Calculations on CeAu4ZnGa (I-4m2) with r²SCAN yield a volume of 18.8 Å^3/atom.
With r²SCAN, we obtain for La3Y2Au3 (Immm) a volume of 28.3 Å^3/atom.
With GGA-PBEsol, we obtain for K4Hf3TiS8 (R-3m) a volume of 20.9 Å^3/atom.
With SevenNet-l3i5+D3(BJ) (machine-learned potential), we obtain for digallium pentatelluride (Ga2Te5) (Cmc2_1) a volume of 31.4 Å^3/atom.
Calculations on Hf3ZrN (Pm-3m) with SevenNet-0 (machine-learned potential) yield a volume of 19.0 Å^3/atom.
Calculations on Mg2PtAg3O6 (C2/m) with MACE-MPA-0 (machine-learned potential) yield a volume of 13.0 Å^3/atom.
Calculations on Mo3FeAl2C2 (Cm) with GGA-PBEsol yield a volume of 12.4 Å^3/atom.
Calculations on BaPtGaPbGe (Aem2) with HSE12s yield a volume of 24.3 Å^3/atom.
Calculations on Ca2MoWO8 (P2/c) with GGA-PBEsol yield a volume of 12.7 Å^3/atom.
With r2SCAN+rVV10, we obtain for MnPd3Pt2 (C2) (remark: not the ground state) a volume of 14.8 Å^3/atom.
When SrSiO3 (C2/c) is measured, the volume is 14.92 Å³/atom (293 K, diffraction). Calculations on strontium metasilicate (SrSiO3) (Pna2_1) with r²SCAN yield a volume of 17.1 Å^3/atom.
Calculations on SrIrIn2 (Cmcm) with MACE-MPA-0 (machine-learned potential) yield a volume of 24.9 Å^3/atom.
With GGA-PBEsol, we obtain for BaCaWO3F4 (Cc) a volume of 14.5 Å^3/atom.
Calculations on Cd2HgS3 (Imm2) with PET-OMAD-S (machine-learned potential) yield a volume of 24.9 Å^3/atom.
Calculations on SrCd6Zn4 (P-6m2) with PET-OMat-S (machine-learned potential) yield a volume of 22.0 Å^3/atom.
Calculations on VNbO4 (Pmma) with PET-OMat-S (machine-learned potential) yield a volume of 19.1 Å^3/atom.
Calculations on Na3LiWO5 (P-1) with r2SCAN+D3(BJ) yield a volume of 11.1 Å^3/atom.
With EAM (force field), we obtain for Pt4NiAg (P4/mmm) a volume of 14.4 Å^3/atom.
With GGA-PBEsol, we obtain for Ta5Ru3 (P4/mmm) a volume of 16.0 Å^3/atom.
Calculations on BaCu2Al (P6_3/mmc) with r2SCAN+SOC yield a volume of 22.9 Å^3/atom.
In experiments on VPt3 (Pm-3m), the volume is 14.49 Å³/atom (diffraction). Calculations on L12 VPt3 with GGA-PBEsol yield a volume of 14.5 Å^3/atom.
Calculations on Hf2Te3Se5 (Pm) with r²SCAN yield a volume of 27.8 Å^3/atom.
With r2SCAN+D3(BJ), we obtain for HfZrSeTe3 (P1) a volume of 29.7 Å^3/atom.
With r²SCAN, we obtain for CuPt-ordered In2PAs (R3m) a volume of 27.1 Å^3/atom.
With GGA-PBEsol, we obtain for Zr4TiPt (Amm2) a volume of 19.6 Å^3/atom.
With EAM (force field), we obtain for Ti3AuAl2 (Cmmm) a volume of 17.6 Å^3/atom.
With HSE, we obtain for YAgS2 (C2) a volume of 22.3 Å^3/atom.
Calculations on CaCuAu3Al8 (C2/m) with r²SCAN yield a volume of 16.8 Å^3/atom.
With HSE06+D3, we obtain for WMoSTe2Se (Pm) a volume of 22.5 Å^3/atom.
Calculations on BaSrSeTe (R3m) with r²SCAN yield a volume of 37.2 Å^3/atom.
With HSE06+D3(BJ), we obtain for Bi2In2Te5S (Pm) a volume of 29.4 Å^3/atom.
Calculations on AlB2 (P6/mmm) with r2SCAN+D3(BJ)-ATM yield a volume of 8.4 Å^3/atom.